Formula  Space group  Case  Method  Remark  Result  experiment
γ-silicon nitride  Fd-3m, no. 227  ε_[111] = +3%, uniaxial  DFT (PBEsol)  -  energy relative to the unstrained cell 16.26 meV/atom; uniaxial stress, positive in tension 20.84 GPa  -
ordered MgS0.5Se0.5  R-3m, no. 166  -  r2SCAN meta-GGA  -  lattice constant a 3.768 Å; lattice constant c 18.47 Å; density 3.502 g/cm³; mean distance to the nearest neighbour 2.648 Å  -
TaNbFe  Imma  -  HISS  -  computed band gap 0.00 eV  -
Ba6MgZnSe8  R32  -  DFT (PBEsol)  -  elastic constant C13 19.55 GPa; elastic constant C33 69.23 GPa; elastic constant C44 16.29 GPa; Poisson's ratio (Hill average) 0.272; longitudinal speed of sound in a polycrystal 3.613 km/s; transverse speed of sound in a polycrystal 2.022 km/s  -
Au5Cu  P4/mmm, no. 123  -  LAK  -  density of states within about 0.2 eV of the Fermi level 0.254 states/eV per atom  -
B3CHf2  Imm2, no. 44  -  PET-OMAD-S (machine-learned potential)  -  volume 9.4 Å³/atom  -
lanthanum yttrium oxide (LaYO3)  P63/mmc, no. 194  -  HSE06 hybrid DFT  -  volume 16.6 Å³/atom  -
ZrGe  Cmcm  -3% biaxial strain in the (001) plane  HSE06 hybrid DFT  -  lowest optical phonon at the zone centre (negative if imaginary) 106.7 cm⁻¹  -
Br6CsMgSb  P312, no. 149  at p = 3 GPa  r2SCAN meta-GGA  without LO-TO splitting  highest zone-center phonon 269 cm-1  -
Br6NaRb2Tl  R-3, no. 148  in the NaRb2TlCl6 lattice  r2SCAN meta-GGA  without LO-TO splitting  highest zone-center phonon 256 cm-1  -
LiNa2Se3  Cm, no. 8  -  PBEsol+D3(BJ)  -  electron effective mass 0.47 m_e  -
CuRuZr4  Cmmm, no. 65  +1% (100) biaxial strain  PET-OMAD-S (machine-learned potential)  -  volume 18.8 Å³/atom  -
GaMn3  Fm-3m, no. 225  -  r2SCAN meta-GGA  not the ground state  density 6.683 g/cm³; mean distance to the nearest neighbour 2.665 Å; lattice constant a 6.154 Å; mean distance from the Ga site to its 8 nearest neighbours 2.665 Å  GaMn3 (D0_3, Fm-3m): a = 5.91 Å (cubic, out-of-plane parameter, film on V (001)); GaMn3 (tetragonal, I4/mmm): density 7184 kg/m³ (300 K, from X-ray cell)
Ag2PbGeCl6  R3  -  HISS  -  volume 28.7 Å³/atom  -
Ta3As  Pm-3n  on the lattice of V3As  r2SCAN meta-GGA  doubtful; without LO-TO splitting  highest zone-center phonon 350 cm-1  -
A15 SnV3  Pm-3n, no. 223  -  r2SCAN meta-GGA  -  volume 15.0 Å³/atom  volume 15.44 Å³/atom (diffraction)
two-layer pseudowollastonite (calcium metasilicate)  -  ε_[001] = +1.2%, uniaxial  rigid-ion Morse (force field)  -  energy relative to the unstrained cell 0.379 meV/atom; uniaxial stress, positive in tension 0.810 GPa  -
Ca2FeO3  Immm, no. 71  -  HSE06 hybrid DFT  doubtful  formation energy -2.48 eV/atom  -
CaGeRh3Si  P-6m2, no. 187  -  DFT (PBEsol)  -  elastic constant C33 332.2 GPa; elastic constant C44 91.98 GPa; Drude plasma energy (mean over directions) 5.098 eV; Drude plasma energy (in the basal plane) 2.975 eV; Drude plasma energy (along c) 7.763 eV; resistivity times mean free path, ρλ (mean over directions) 13.82 10⁻¹⁶ Ω m²  -
MoN6Nb2Zr3  P-6m2, no. 187  -  r2SCAN meta-GGA  -  density of states within about 0.4 eV of the Fermi level 0.431 states/eV per atom  -
Be2Zn2SeTe3  Cm  -  DD-r²SCANH  -  computed smallest direct gap 2.782 eV  -
ScFeGa5  P4/mmm  -  MS1  -  formation energy -0.39 eV/atom  -
potassium hexafluoroarsenate (KAsF6)  R-3, no. 148  ε_[0001] = +3%, uniaxial  DFT (PBEsol)  -  computed band gap 5.27 eV  -
zinc silicon arsenide (ZnSiAs2)  R3m, no. 160  at p = 4.5 GPa  PET-OMat-S (machine-learned potential)  without LO-TO splitting  highest zone-center phonon 443 cm-1  -